Compound; Space group; Case; experiment; Method; Remark; Result
tetragonal Cu₂GaInTe₄; I4̄2m, #121; -; -; MACE-MPA-0 (machine-learned potential); without LO-TO splitting; highest-frequency Γ mode without LO–TO splitting 194 cm^-1
cubic GaHfRhRu; F4̄3m, #216; -; -; HISS; -; "N(E) within ~0.2 eV of E_F 0.034 states/eV per atom; G_Hill 133.4 GPa; isotropic Young's modulus in the Voigt–Reuss–Hill (VRH) scheme 335.6 GPa; C11 403.3 GPa; C12 144.5 GPa; C44 136.2 GPa"
fluorite-type strontium dichloride; -; -1.6% axial strain in the [110] direction; unstrained SrCl2 (Fm-3m): band gap 7.5 eV; HSE06+D3; -; "computed min. direct gap 6.821 eV; E(ε) − E(0) 0.858 meV atom⁻¹; axial stress under uniaxial loading (tensile positive) -0.493 GPa"
hawleyite (cadmium(II) sulfide); -; -; band gap 2.42 eV (sphalerite, 298 K); GW (G0W0@r2SCAN); -; computed min. direct gap 2.233 eV
LaPd4Ag2; I4/mmm; -; -; SCAN; -; N(E) within ~0.2 eV of E_F 0.398 states/eV per atom
K2InCl5; C2; -; -; mBEEF; -; average volume per atom 35 Å³ per atom
Mo2RuNi; I4/mmm; -; -; DFT (r2SCAN); -; bulk resistivity at room temperature 10 uOhm cm
antiperovskite OPbSr₃; -; (110) in-plane biaxial strain of +1%; -; vdW-DF2; -; "E(ε) − E(0) 1.521 meV atom⁻¹; half-trace of the in-plane stress tensor (compression negative) 0.885 GPa"
tetragonal BiBrSr₄Te₂; I4/mmm, #139; -; -; DFT-PBEsol; -; lowest zone-center optical phonon frequency (negative if imaginary) 43.71 cm^-1
InGa2Al3Sb6; P3m1; at 2 GPa; -; MACE-MPA-0 (machine-learned potential); -; lowest zone-center optical phonon frequency (negative if imaginary) 27.03 cm^-1
monoclinic Cd₂Na₂SnTe₄; C2/m, #12; -; -; EV93; doubtful; orientationally averaged effective hole mass (harmonic average) 0.511 m_e
SrAlSi; P4/nmm; -; -; DFT-PBEsol; -; "N(E) within ~0.2 eV of E_F 0.683 states/eV per atom; Drude ħω_p (rms average over x, y and z) 4.270 eV; Drude ħω_p (ab-plane component) 4.762 eV; free-carrier plasma energy in the c direction 3.055 eV; orientationally averaged ρλ figure of merit 13.97 10⁻¹⁶ Ω m²; (ρλ)_ab 11.61 10⁻¹⁶ Ω m²"
monoclinic BiMg₄N₆Nb; Cm, #8; -; -; TASK; doubtful; orientationally averaged effective hole mass (harmonic average) 2.370 m_e
tetragonal Hg₄SSe₃; P4̄m2, #115; -; -; Stillinger-Weber (force field); -; lowest zone-center optical phonon frequency (negative if imaginary) 43.92 cm^-1
tetragonal In₂PbSn; I4̄m2, #119; -2% axial strain in the [010] direction; -; DFT (LDA); -; average volume per atom 26 Å³ per atom
orthorhombic MgPt₃; Fmmm, #69; -; -; vdW-DF2; -; "N(E) within ~0.4 eV of E_F 1.052 states/eV per atom; frequency of the highest optical mode at Γ in the computed cell 218.2 cm^-1"
cubic NiPt₇; Fm3̄m, #225; -; -; rMS-RPBEl; -; computed bandgap 0.0 eV
L10 MnPd; P4/mmm; +1% uniaxial strain along [001]; unstrained MnPd (CuAuI type, P4/mmm): ordered moment 4.4 μB (for Mn, 298 K, neutron diffraction); DFT-PBEsol; -; "N(E) within ~0.4 eV of E_F 0.568 states/eV per atom; frequency of the highest optical mode at Γ in the computed cell 220.9 cm^-1; largest single-site spin moment (m_max) 3.700 μB; E(ε) − E(0) 0.600 meV atom⁻¹; axial stress under uniaxial loading (tensile positive) 1.300 GPa"
Sr2CN2F2; P-3m1; -0.5% uniaxial strain along [1-100]; -; hybrid DFT (HSE06); -; "unit cell dimension a 4.030 Å; c lattice constant 8.372 Å; D_calc 3.560 g/cm³; mean NN distance 1.951 Å; smallest first-neighbour distance of strontium 2.494 Å; largest Sr–ligand distance in the first coordination shell 2.647 Å"
rhombohedral LaMgNi₂; R3̄m, #166; -; -; DFT-PBEsol; -; average volume per atom 19 Å³ per atom
tetragonal BaSnSr; P4/nmm, #129; -; -; hybrid DFT (HSE06); -; computed min. direct gap 0.520 eV
orthorhombic RuTi; Cmmm, #65; -; RuTi (Pm-3m): formation enthalpy -154 kJ/mol, or -0.7981 eV/atom (calorimetry); RPA@r2SCAN; doubtful: it includes the strain energy of another functional's geometry; ΔH_f -0.4 eV atom⁻¹
Cu4Sb; I4/m; -; -; DFT (r2SCAN); -; lowest zone-center optical phonon frequency (negative if imaginary) 103.2 cm^-1
orthorhombic Al₅Ir; Pmmm, #47; -; -; DFT (r2SCAN); -; "unit cell dimension a 2.862 Å; b lattice parameter 3.792 Å; c lattice constant 8.239 Å; D_calc 6.076 g/cm³; mean NN distance 2.663 Å; smallest first-neighbour distance of iridium 2.690 Å"
tetragonal AlMo₂Ru; P4mm, #99; in the Mo₂RuCu lattice; -; hybrid DFT (HSE06); -; "N(E) within ~0.2 eV of E_F 0.517 states/eV per atom; average Fermi velocity 4.237 10⁵ m/s"
monoclinic ClHfS₂Tl; P2₁/m, #11; -; -; PET-OMat-S (machine-learned potential); -; average volume per atom 27 Å³ per atom
rhombohedral GeI₆Na₂Sn; R3, #146; -; -; DFT (r2SCAN); doubtful: this method may have relaxed the cell to another structure than the given one; computed bandgap 2.2 eV
orthorhombic Cl₂OOs; Immm, #71; -; -; DFT (LDA); doubtful: it includes the strain energy of another functional's geometry; ΔH_f -1.0 eV atom⁻¹
orthorhombic Cd₂SSe₂TeZn₂; Amm2, #38; -; -; DFT-PBEsol; -; B_0 56 GPa
Rb3NbSeTe3; R3m; -; -; GW (G0W0@r2SCAN); -; computed min. direct gap 2.653 eV
tetragonal BaLaSr₂; P4/mmm, #123; -; -; hybrid DFT (HSE06); -; "N(E) within ~0.2 eV of E_F 1.076 states/eV per atom; average Fermi velocity 2.341 10⁵ m/s"
monoclinic O₄TeZn; P2/c, #13; -; -; DFT-PBEsol; -; elastic-constant Debye temperature T_D 461.6 K